First-principles data

Compound, Space group, Functional, Calculated band gap Eg [eV], measured
cubic TaIrGe, No. 216, DFT-PBEsol, 0.90, "band gap = 1.64 eV (cubic half-Heusler (LiAlSi-type), ceramic, 300 K, UV-vis diffuse reflectance)"
trigonal ordered TiS0.75Se0.75Te0.5, No. 156, HISS, 0.00, -